Simulation summary

crystal  space group  case  theory  remark  result  lab value
Mo<sub>2</sub>ZnCdO<sub>8</sub>  P2  -  PBE0@PBE  -  calculated minimum direct band gap 4.760 eV  -
Ir<sub>2</sub>TiTa  P4/mmm  -  optB88-vdW  -  volume per atom 15.6 Å³/atom  -
rock-salt ScN  -  -  PBE0  -  calculated minimum direct band gap 2.679 eV  smallest direct gap 2.1 eV (rock-salt)
ordered Si<sub>0.625</sub>Ge<sub>0.375</sub>  P-43m  (111)-plane biaxial strain: +2.4%  revPBE  -  calculated minimum direct band gap 0.481 eV  -
Pb2HfZrO6  P4/mmm  -  DFT (LDA)  doubtful  CBM effective mass 0.27 m_0  -
Cd3ZnN  Pm-3m  -  DFT-PBE  -  bulk elastic modulus 60 GPa  -
Au<sub>3</sub>Br<sub>2</sub>I  I4/mmm  -  DFT-PBEsol  -  volume per atom 23.4 Å³/atom  -
Ge<sub>2</sub>Si  I4/mmm  -  AM05  -  ΔH<sub>f</sub> 0.32 eV per atom  -
chalcopyrite GaCuS<sub>2</sub>  I-42d  initial structure: I-42d  DFT-PBE  without LO-TO splitting  highest-frequency Γ mode without LO–TO splitting 337 1/cm  highest zone-centre phonon 372 cm⁻¹ (chalcopyrite, Raman spectroscopy)
Tl<sub>2</sub>NiO<sub>4</sub>  Pnma  -  DFT (r2SCAN)  -  total magnetic moment per atom 0.00 μB per atom  -
Hf5CN4  I4/m  on the lattice of Ti5CN4  DFT-PBE  -  DOS at the Fermi level 0.194 states/eV per atom  -
Pb<sub>3</sub>CdSTe<sub>3</sub>  Pmm2  -  DFT-PBE  -  calculated minimum direct band gap 0.930 eV  -
NbVTa<sub>2</sub>O<sub>10</sub>  Amm2  P = 10 GPa  MACE-MPA-0 (machine-learned potential)  -  volume per atom 15.1 Å³/atom  -
ordered Si<sub>0.5</sub>Ge<sub>0.5</sub>O<sub>2</sub>  I4<sub>1</sub>md  -2% axial strain in the [001] direction  DFT-PBEsol  -  softest optical mode frequency at q = 0 (negative if unstable) 177.1 1/cm  -
Ni6GaAl  P4/mmm  at 3 GPa  DFT-PBEsol  -  degree of spin polarisation around E<sub>F</sub> -38.44 %; highest spin moment of any atom 0.243 μ_B  -
IrPtCoAl3  P4mm  -  DFT-PBE  -  volume per atom 13.4 Å³/atom  -
Al<sub>2</sub>Ga<sub>3</sub>PAs<sub>4</sub>  R3m  -  GFN1-xTB (tight binding)  without LO-TO splitting  highest-frequency Γ mode without LO–TO splitting 355 1/cm  -
TiAl3N4  Pm  -  DFT-PBE  doubtful: it includes the strain energy of another functional's geometry  ΔH<sub>f</sub> -1.24 eV per atom  -
Ga<sub>5</sub>InP<sub>6</sub>  Cm  -  DFT-PBE  -  CBM effective mass 0.13 m_0  -
GaN  -  (0001)-plane biaxial strain: +1%  PBEsol+D3(BJ)  -  calculated E<sub>gap</sub> 1.87 eV  unstrained GaN (wurtzite, P63mc): band gap 3.45 eV (298 K)
ordered WSe<sub>1.5</sub>Te<sub>0.5</sub>  P3m1  -1% axial strain in the [11-20] direction  optB88-vdW  -  volume per atom 22.7 Å³/atom  -
Mg3ZnCd2S3Se3  Cm  -  DFT (r2SCAN)  -  CBM effective mass 0.19 m_0  -
NbKO<sub>3</sub>  P4mm  -0.75% axial strain in the [110] direction  DFT-PBEsol  -  softest optical mode frequency at q = 0 (negative if unstable) -94.31 1/cm; average electronic part of the relative permittivity 5.707; polarization-averaged long-wavelength refractive index 2.389  unstrained NbKO3 (Amm2): electronic permittivity 4.69, refractive index 2.3
NiTi<sub>3</sub>Na<sub>4</sub>O<sub>8</sub>  R-3m  -  PBE+U  -  volume per atom 10.8 Å³/atom  -